Calculated properties

B3LYP predicts that Sn4S6TeSe in R3m has a calculated Eg of 1.2 eV.
DFT (PBE) gives a sheet of InBr3 in C2/m (1 layer) a calculated Eg of 3.0 eV.
HSE06@PBE gives Cs₃As₂I₉ in P3̄m1, #164 a calculated Eg of 2.1 eV.
DFT-LDA gives TiMo₂S₄ (titanium molybdenum sulfide) in C2/m, #12 a calculated Eg of 0.0 eV.
HSE06@PBE predicts that a (001)-oriented surface of PtSiS in P2₁3, #198 (film thickness 11.7 Å) has a calculated Eg of 1.1 eV.
DFT (PBE) predicts that an isolated sheet of 2H-tantalum disulphide (5L) has a calculated Eg of 0.0 eV.
r2SCAN meta-GGA predicts that a (100)-oriented surface of Ta₅NbC₆ (tantalum niobium carbide) in C2/m, #12 (film thickness 14.2 Å) has a calculated Eg of 0.0 eV.
PBE+D3 gives defect stannite ZnIn2Se4 in I-42m a calculated Eg of 0.8 eV. In experiments on ZnIn2Se4 (I-42m), the band gap is 1.82 eV (film, 293 K, optical absorption).
DFT (PBEsol) predicts that a (010)-oriented surface of cobalt diarsenide (CoAs₂) in P2₁/c, #14 (film thickness 5.8 Å) has a calculated Eg of 0.2 eV. Experimentally, bulk CoAs2 (P21/c) has a band gap of 0.35 eV (thermal gap, approximate).
DFT-LDA gives sodium hydride (NaH) in Fm3̄m, #225 a calculated Eg of 3.4 eV.
DFT-LDA gives Cd₃SeTe₂ in P3m1, #156 a calculated Eg of 0.2 eV.
DFT (PBEsol) predicts that the (100) surface of CaLi2 in I4/mmm (5.7 Å film) has a calculated Eg of 0.0 eV.
DFT (PBE) gives TiHf₂NbO₈ (titanium hafnium niobium oxide) in C2/m, #12 a calculated Eg of 0.0 eV.
B3LYP gives a (100)-oriented surface of Sr₂ZrTiO₆ (strontium zirconium titanium oxide) in I4/m, #87 (film thickness 5.6 Å) a calculated Eg of 5.4 eV.
rSCAN predicts that SnGeSi2O8 in Pm has a calculated Eg of 3.1 eV.
r2SCAN+rVV10 predicts that a (010)-oriented surface of SnGeS₂ in Cm, #8 (film thickness 7.9 Å) has a calculated Eg of 1.2 eV.